Calculated properties

Calculations on vanadium monoxide (VO) (Pmmn, no. 59) (start: HSE06) with G₀W₀@HSE06 yield a QP energy gap Eg from HSE06-based G0W0 of 3.29 eV, a minimum spin-conserving direct band gap (HSE06+G0W0) of 3.70 eV, a spin splitting of the conduction band edge (HSE06+G0W0) of 0.00 eV and a splitting between majority- and minority-spin valence band edges in HSE06-based G0W0 of 0.00 eV.
As measured, NiMnO3 (rhombohedral, R-3) has a band gap of 2.2 eV (nanostructure, UV-visible absorption). Calculations on ilmenite-type NiMnO3 (start: HSE06) with G₀W₀@HSE06 yield a QP energy gap Eg from HSE06-based G0W0 of 3.50 eV, a minimum spin-conserving direct band gap (HSE06+G0W0) of 3.54 eV, a spin splitting of the conduction band edge (HSE06+G0W0) of 0.13 eV and a splitting between majority- and minority-spin valence band edges in HSE06-based G0W0 of 0.04 eV.
With G₀W₀@HSE06, we obtain for Fe3VO6 (iron vanadium oxide) (R3, no. 146) (start: HSE06) a QP energy gap Eg from HSE06-based G0W0 of 2.22 eV, a minimum spin-conserving direct band gap (HSE06+G0W0) of 2.30 eV, a spin splitting of the conduction band edge (HSE06+G0W0) of 0.46 eV and a splitting between majority- and minority-spin valence band edges in HSE06-based G0W0 of 1.68 eV.
Calculations on ferrous fluoride (FeF2) (C2/m, no. 12) (start: HSE06) with G₀W₀@HSE06 yield a QP energy gap Eg from HSE06-based G0W0 of 5.28 eV, a minimum spin-conserving direct band gap (HSE06+G0W0) of 6.14 eV, a spin splitting of the conduction band edge (HSE06+G0W0) of 0.73 eV and a splitting between majority- and minority-spin valence band edges in HSE06-based G0W0 of 2.24 eV.
With G₀W₀@HSE06, we obtain for nickel trifluoride (NiF3) (R-3, no. 148) (start: HSE06) a QP energy gap Eg from HSE06-based G0W0 of 2.47 eV, a minimum spin-conserving direct band gap (HSE06+G0W0) of 3.04 eV, a spin splitting of the conduction band edge (HSE06+G0W0) of 0.52 eV and a splitting between majority- and minority-spin valence band edges in HSE06-based G0W0 of 0.49 eV.
Calculations on Cd3Mn2O5 (cadmium manganese oxide) (C2/m, no. 12) (start: HSE06) with G₀W₀@HSE06 yield a QP energy gap Eg from HSE06-based G0W0 of 1.45 eV, a minimum spin-conserving direct band gap (HSE06+G0W0) of 1.63 eV, a spin splitting of the conduction band edge (HSE06+G0W0) of 0.00 eV and a splitting between majority- and minority-spin valence band edges in HSE06-based G0W0 of 0.00 eV.
Calculations on CdFeF4 (cadmium iron fluoride) (C2/c, no. 15) (start: HSE06) with G₀W₀@HSE06 yield a QP energy gap Eg from HSE06-based G0W0 of 3.82 eV, a minimum spin-conserving direct band gap (HSE06+G0W0) of 4.13 eV, a spin splitting of the conduction band edge (HSE06+G0W0) of 0.21 eV and a splitting between majority- and minority-spin valence band edges in HSE06-based G0W0 of 2.26 eV.